Calculated properties

Task: estimate the hybrid DFT (HSE06) result for orthorhombic RbNiSe2H (space group Cmce).
Answer: calculated minimum direct band gap 2.12 eV

Task: estimate the DFT (r2SCAN) result for trigonal Al2Mg2Si2O9 (space group P-3c1).
Answer: mass density 3.92 g/cc, energy relative to the most stable decomposition products 167 meV atom⁻¹ and E_coh 6.02 eV per atom

Q: What does DFT (r2SCAN) give for tetragonal Al3Os2 (space group I4/mmm) (no spin)?
A: The mean atomic volume is 13.7 Å³ per atom.

Task: estimate the r2SCAN+rVV10 result for BiAuBr6 (space group P-1).
Answer: mean atomic volume 31.0 Å³ per atom

Task: estimate the r2SCAN+D4 result for rhombohedral LuO3H3 (space group R3c).
Answer: mean atomic volume 10.1 Å³ per atom

Task: estimate the r2SCAN+rVV10 result for orthorhombic CuBaLi3Se3 (space group Pmm2).
Answer: formation energy -1.40 eV per atom

Task: estimate the DFT (r2SCAN) result for monoclinic FeBaK2S4 (space group C2).
Answer: formation energy -1.25 eV per atom

Q: What does DFT (r2SCAN) give for rhombohedral Bi2GeTe4 (space group R-3m)?
A: The formation energy is -0.19 eV per atom.
In the lab, it shows a formation enthalpy of -114 kJ/mol.

Q: What does DFT (r2SCAN) give for Sr2ScTaO6 (space group I4/m)?
A: The formation energy is -3.50 eV per atom.

Task: estimate the r2SCAN+rVV10 result for PbHfO3 (space group Pnma).
Answer: mass density 10.03 g/cc, energy relative to the most stable decomposition products 78 meV atom⁻¹ and E_coh 6.42 eV per atom

Q: What does r2SCAN+U+rVV10 give for monoclinic MoCsCl4 (space group C2/m)?
A: The mean atomic volume is 27.6 Å³ per atom.

Q: What does r2SCAN+U give for orthorhombic V2LiCl5 (space group C2221)?
A: The calculated minimum direct band gap is 2.88 eV.

Task: estimate the DFT (r2SCAN) result for tetragonal Sc2Ba2O5 (space group I4122).
Answer: shear modulus μ 53.2 GPa and Young's modulus 138 GPa

Q: What does r2SCAN+D4 give for monoclinic PtICl (space group C2/c)?
A: The magnetization M is 0.00 μB per atom.

Q: What does DFT (r2SCAN) give for rhombohedral NbLuYb2O6 (space group R3)?
A: The magnetization M is 0.00 μB per atom.

Task: estimate the r2SCAN0 result for HeCs2SiF6 (space group P-3m1).
Answer: mean atomic volume 21.7 Å³ per atom

Task: estimate the DFT (r2SCAN) result for cubic LiClO4 (space group F-43m).
Answer: high-frequency dielectric constant ε_∞ (r2SCAN) 1.74

Task: estimate the hybrid DFT (HSE06) result for tetragonal PdCs2I5 (space group P4/mmm).
Answer: calculated E_g 0.41 eV

Task: estimate the DFT (r2SCAN) result for Fe2P-type HfO2.
Answer: mass density 11.92 g/cc, energy relative to the most stable decomposition products 151 meV atom⁻¹ and E_coh 7.67 eV per atom
Measurements on HfO2 (phase not stated) find a density of 10.1 g/cm³ and a cohesive energy of 7.98 eV per atom (atomization enthalpy at 298 K, from measured heats, thermochemical cycle).

Q: What does hybrid DFT (HSE06) give for monoclinic Al2C3N6 (space group C2/m)?
A: The calculated minimum direct band gap is 4.21 eV.

Q: What does DFT (r2SCAN) give for triclinic Fe2GeO5 (space group P-1)?
A: The highest magnetic moment on any atom is 3.89 μB, the magnetisation μ_0M is 0.00 T and the ferromagnetic stabilization energy relative to the lowest competing magnetic order is -80 meV per magnetic atom.

Q: What does r2SCAN+rVV10 give for tetragonal GdBa2NaTe4 (space group I-42d)?
A: The mass density is 4.81 g/cc, the energy relative to the most stable decomposition products is 224 meV atom⁻¹ and the E_coh is 4.09 eV per atom.

Q: What does hybrid DFT (HSE06) give for monoclinic TeO2 (space group P21)?
A: The mean atomic volume is 16.4 Å³ per atom.
Experimentally, TeO2 (P41212) has a volume of 14.66 Å³/atom (diffraction).

Q: What does DFT (r2SCAN) give for cubic Tc4BaSb12 (space group Im-3)?
A: The magnetization M is 0.31 μB per atom.